Computed values

r2SCAN+D3(BJ) predicts that LiOH (P4/nmm) (-2.4% uniaxial strain along [110], other dimensions held) (remark: without LO-TO splitting) has an ω_max(Γ) of 3861 cm^-1. In the lab, unstrained LiOH (P4/nmm) shows a highest zone-centre phonon of 3678 cm⁻¹ (powder, infrared absorption).
optB88-vdW predicts that purple plague (AuAl2) (uniaxially strained by -0.5% along [111]) (remark: without LO-TO splitting) has an ω_max(Γ) of 248 cm^-1.
revPBE+D3(BJ) predicts that Hg2 S3 Se1 Zn2 (No. 156) (remark: without LO-TO splitting) has an ω_max(Γ) of 334 cm^-1.
MACE-MPA-0 (machine-learned potential) gives Y2NiMnO6 (YNMO) (No. 187) (remark: without LO-TO splitting) an ω_max(Γ) of 670 cm^-1.
MACE-MPA-0+D3(BJ) (machine-learned potential) gives O4 Si1 Sn1 (No. 5) (remark: without LO-TO splitting) an ω_max(Γ) of 1111 cm^-1.
PET-MAD-S 1.6 (machine-learned potential) predicts that Al2 In4 P5 Sb1 (No. 8) (remark: without LO-TO splitting) has an ω_max(Γ) of 381 cm^-1.
PET-OMAD-S+D3(BJ) (machine-learned potential) predicts that Bi1 Sb1 Se2 Te1 (No. 160) (-1.2% equibiaxial strain in (0001)) (remark: without LO-TO splitting) has an ω_max(Γ) of 186 cm^-1. As measured, unstrained Bi1 Sb1 Se2 Te1 (R3m) has a highest zone-centre phonon of 186.6 cm⁻¹ (5 K, polarised Raman scattering).
MACE-MPA-0 (machine-learned potential) gives MnPtAgPb intermetallic (No. 216) (remark: without LO-TO splitting) an ω_max(Γ) of 131 cm^-1.
DFT (PBEsol) gives Hg2 Pb1 S2 Se1 (No. 119) (remark: without LO-TO splitting) an ω_max(Γ) of 244 cm^-1.
SevenNet-0 (machine-learned potential) gives InGaS3 (R3c) (remark: without LO-TO splitting) an ω_max(Γ) of 330 cm^-1.
SevenNet-l3i5 (machine-learned potential) gives Pb5 S4 Se2 Zn1 (No. 12) (remark: without LO-TO splitting) an ω_max(Γ) of 254 cm^-1.
DFT (PBEsol) gives RuAl2 (I4/mmm) (at 15 GPa) (remark: without LO-TO splitting) an ω_max(Γ) of 492 cm^-1.
PBE+D3(BJ) gives the titanium tin telluride TiSnTe4 (No. 10) (remark: without LO-TO splitting) an ω_max(Γ) of 247 cm^-1.
PET-OMAD-S (machine-learned potential) gives PbZr3O4F6 (Fm-3m) (at 8 GPa) (remark: without LO-TO splitting) an ω_max(Γ) of 671 cm^-1.
CHGNet 0.3.0 (machine-learned potential) predicts that IrSi (iridium monosilicide) (No. 198) (uniaxially strained by -0.5% along [001]) (remark: without LO-TO splitting) has an ω_max(Γ) of 222 cm^-1.
DFT-LDA predicts that zincblende boron phosphide (-1.5% equibiaxial strain in (001)) (remark: without LO-TO splitting) has an ω_max(Γ) of 847 cm^-1. Experiment gives unstrained BP (zinc blende, F-43m) a highest zone-centre phonon of 794 cm⁻¹ (300 K, Raman scattering).
CHGNet 0.3.0 (machine-learned potential) predicts that Ba1 O2 S1 Sn1 (No. 123) (remark: without LO-TO splitting) has an ω_max(Γ) of 453 cm^-1.
DFT (PBEsol) gives the magnesium iridium silicide MgIr2Si (No. 225) (remark: without LO-TO splitting) an ω_max(Γ) of 381 cm^-1.
DFT (PBEsol) predicts that RbPbBr3 (rubidium lead bromide) (No. 221) (in the unit cell of RbCdBr3) (remark: without LO-TO splitting) has an ω_max(Γ) of 204 cm^-1.
r2SCAN meta-GGA predicts that In1 Li1 O1 Te1 (No. 25) ((001) biaxial strain, ε_∥ = -2.25%, ε_⊥ = 0) (remark: doubtful: it relaxed to a cell whose proportions differ from the given one's by over 8%; without LO-TO splitting) has an ω_max(Γ) of 467 cm^-1.
SevenNet-0 (machine-learned potential) gives Cl1 Cs1 K1 N1 O8 (No. 119) (remark: without LO-TO splitting) an ω_max(Γ) of 988 cm^-1.
MACE-MPA-0 (machine-learned potential) predicts that LiNbO2 (P63/mmc) (+3% biaxial strain in the (0001) plane) (remark: without LO-TO splitting) has an ω_max(Γ) of 503 cm^-1.
PET-MAD-S 1.6 (machine-learned potential) predicts that the titanium vanadium nitride TiV2N3 (No. 139) (remark: without LO-TO splitting) has an ω_max(Γ) of 582 cm^-1.
PET-OMat-S (machine-learned potential) gives the potassium indium gold sulfide K6InAuS4 (No. 148) (remark: without LO-TO splitting) an ω_max(Γ) of 301 cm^-1.
DFT (PBE) predicts that Al1 As1 Ga1 Sb1 (No. 25) (in the unit cell of GaAlPSb) (remark: without LO-TO splitting) has an ω_max(Γ) of 362 cm^-1.
MACE-MPA-0 (machine-learned potential) predicts that beta-tungsten carbide (-1% equibiaxial strain in (110)) (remark: without LO-TO splitting) has an ω_max(Γ) of 76 cm^-1.
DFT (PBEsol) predicts that wurtzite lithium bromide (No. 186) (remark: without LO-TO splitting) has an ω_max(Γ) of 337 cm^-1. In the lab, LiBr (Fm-3m) shows a highest zone-centre phonon of 170 cm⁻¹ (film, far-infrared transmission).
SevenNet-l3i5 (machine-learned potential) predicts that Hg1 Se1 Te1 Zn1 (No. 160) (-1% equibiaxial strain in (10-10)) (remark: without LO-TO splitting) has an ω_max(Γ) of 165 cm^-1.
r2SCAN+D4 predicts that Mg2ZnO3 (P-3m1) (+1.6% uniaxial strain along [0001]) (remark: without LO-TO splitting) has an ω_max(Γ) of 634 cm^-1.
PET-OMAD-S (machine-learned potential) gives the rhenium molybdenum oxide Re2MoO9 (No. 65) (remark: without LO-TO splitting) an ω_max(Γ) of 854 cm^-1.
PET-MAD-S 1.6 (machine-learned potential) predicts that the chromium molybdenum oxide Cr2MoO9 (No. 65) (remark: without LO-TO splitting) has an ω_max(Γ) of 843 cm^-1.
DFT (PBEsol) gives Ag3Zn (Pm-3m) (on the lattice of Pt3Zn) (remark: without LO-TO splitting) an ω_max(Γ) of 224 cm^-1.